DFT results

Within SevenNet-0 (machine-learned potential), Hf1 O4 Si1 [Cmmm] is found to have an average volume per atom of 10.3 Å³ per atom. As measured, Hf1 O4 Si1 (I41/amd) has a volume of 10.73 Å³/atom (diffraction).

Within r²SCAN, Mg3Sb2P4 [P-43m] is found to have an average volume per atom of 25.5 Å³ per atom.